| crystal | symmetry | system | functional | remark | result | experiment |
|---|---|---|---|---|---|---|
| Nb$_{2}$CN | Imm2 | - | PBE | - | length of lattice vector a 3.008 angstrom; b 5.737 angstrom; unit cell dimension c 5.213 angstrom; volumetric mass density 7.821 g/cm3; mean nearest-neighbour distance 2.234 angstrom; shortest interatomic distance d$_{min}$ 2.231 angstrom | - |
| CuCo4AlSe8 | F-43m | - | HSE06 | - | theoretical largest gap near E$_{F}$ 1.145 eV; theoretical E$_{LUMO}$ − E$_{HOMO}$ 1.145 eV | - |
| TiRu2IrO8 | Cmm2 | - | LDA | - | density of electronic states g(E) within roughly 0.4 eV on either side of the Fermi level 0.546 states/eV per atom | - |
| GaAl$_{3}$As$_{4}$ | P$\bar{3}$m1 | Cd$_\text{Al}$ center (site 2 of 2), 1 out of 12 | LDA | - | density of electronic states g(E) within roughly 0.4 eV on either side of the Fermi level 0.347 states/eV per atom | - |
| Hg2AsI | R3m | - | revPBE | - | density of electronic states g(E) within roughly 0.4 eV on either side of the Fermi level 0.086 states/eV per atom | - |
| Ni$_{2}$In$_{3}$ | P$\bar{3}$m1 | - | PBE | - | density of electronic states g(E) within roughly 0.2 eV on either side of the Fermi level 0.357 states/eV per atom | - |
| Li3Sb | Fm-3m | (110) surface, 9.3 Å film | optB88-vdW | doubtful: it includes the strain energy of another functional's geometry | surface formation energy 0.64 J/m^2 | - |
| Ga$_{3}$Sb$_{2}$As | Cm | - | r2SCAN | - | atomic volume 26.7 Å³/atom | - |
| cubic perovskite SrSnO$_{3}$ | - | - | MACE-MPA-0 (machine-learned potential) | - | frequency of the highest optical mode at Γ in the computed cell 773.9 cm-1 | - |
| Na2Be2O3 | P21/c | (001) surface, 9.8 Å film | PBEsol | - | surface formation energy 0.85 J/m^2 | - |
| Pb$_{3}$C$_{2}$Sn | C222$_{1}$ | - | PET-OMat-S (machine-learned potential) | - | ΔE$_{f}$ 1.19 eV/atom | - |
| NaO3I | P213 | - | PBEsol | - | atomic volume 15.6 Å³/atom | NaO3I (Pna21): volume 14.94 Å³/atom (diffraction) |
| LiCuAl$_{10}$O$_{16}$ | P2/m | F$_\text{i}^{×}$ center, 28 atoms/cell | PBEsol | - | maximum host-atom displacement 0.174 angstrom | - |
| ZrSn$_{2}$Se$_{5}$S | - | sheet | r2SCAN | - | electron affinity (EA) 5.60 eV | - |
| TlI | Cmcm | sheet, 3 layers | rev-vdW-DF2 | - | electron affinity (EA) 3.10 eV | TlI (Cmcm): electron affinity 3 eV |
| Suzuki-type Na$_{6}$CdCl$_{8}$ | - | - | SevenNet-0+D3(BJ) (machine-learned potential) | - | longitudinal sound velocity v$_{l}$ (polycrystalline) 4.083 km s⁻¹; v$_{t}$ (polycrystal) 2.285 km s⁻¹; Debye characteristic temperature from elastic data 266.2 K | - |
| GaAlNAs | P3m1 | - | PBE | - | density of electronic states g(E) within roughly 0.4 eV on either side of the Fermi level 0.111 states/eV per atom | - |
| SiSn | R$\bar{3}$m | (10$\bar{1}$1) slab, H-passivated thin film, t = 10.7 Å | MACE-MPA-0 (machine-learned potential) | - | excess energy per unit surface area vs. the bulk and free H$_{2}$ molecules 0.257 J/m^2 | - |
| TlGaGe$_{2}$Te$_{2}$ | R3m | sheet, 1L | r²SCAN+rVV10 | doubtful: so small a gap may close between the k-points | theoretical energy gap 0.02 eV | - |
| FeW3 | Fm-3m | (110) surface, 6.5 Å film | MACE-MPA-0 (machine-learned potential) | - | surface formation energy 2.83 J/m^2 | - |
| Si$_{5}$Ge$_{2}$Sn$_{3}$ | Cm | - | MACE-MPA-0 (machine-learned potential) | - | K$_{0}$ 64 GPa | - |
| CoICl | - | sheet | PBEsol | - | total magnetic moment per atom 0.55 μ_B/atom | - |
| CsI$_{3}$ | Pnma | (001) slab, t$_{film}$ = 15.7 Å | PBE | - | ionization energy 6.06 eV | - |
| orthorhombic NiGe | Pnma | (010) slab, t$_{film}$ = 5.1 Å | LDA | - | density of electronic states g(E) within roughly 0.2 eV on either side of the Fermi level 0.461 states/eV per atom | - |
| LaTaO$_{4}$ | C2/c | (010) slab, t$_{film}$ = 17.1 Å | MACE-MPA-0+D3(BJ) (machine-learned potential) | - | surface formation energy 1.35 J/m^2 | - |
| beta-NaFeO2-type MgSiN$_{2}$ | - | (100) slab, t$_{film}$ = 8.0 Å | HSE06@PBE | - | ionization energy 5.70 eV | - |
| phenacite-type Ge$_{3}$N$_{4}$ | - | (0001) slab, t$_{film}$ = 7.7 Å | PBEsol | - | ionization energy 5.98 eV | - |
| NbO$_{2}$ | C2/m | (001) slab, t$_{film}$ = 18.9 Å | PBE | doubtful: it includes the strain energy of another functional's geometry | surface formation energy 0.90 J/m^2 | - |
| Mo$_{2}$AsP | Pmn2$_{1}$ | (100) slab, t$_{film}$ = 8.2 Å | PBEsol | - | density of electronic states g(E) within roughly 0.2 eV on either side of the Fermi level 0.775 states/eV per atom | - |
| MgCd$_{2}$Zn$_{3}$O$_{6}$ | Pm | - | PBE | - | atomic volume 11.7 Å³/atom | - |
| PdNi$_{4}$ | R$\bar{3}$m | (10$\bar{1}$1) slab, t$_{film}$ = 6.6 Å | PBEsol | - | mean nearest-neighbour distance 2.394 angstrom; height difference between the highest and lowest nuclei in the film 5.658 angstrom; shortest interatomic distance d$_{min}$ 2.354 angstrom | - |
| Pb2Si2Ge3C | Fmm2 | - | PBEsol | doubtful: the cell and its end members may not have kept one structure | mixing enthalpy with respect to P$\bar{4}$m2 PbSiGe$_{2}$ and P$\bar{4}$m2 PbSiC$_{2}$ 75.52 meV atom⁻¹ | - |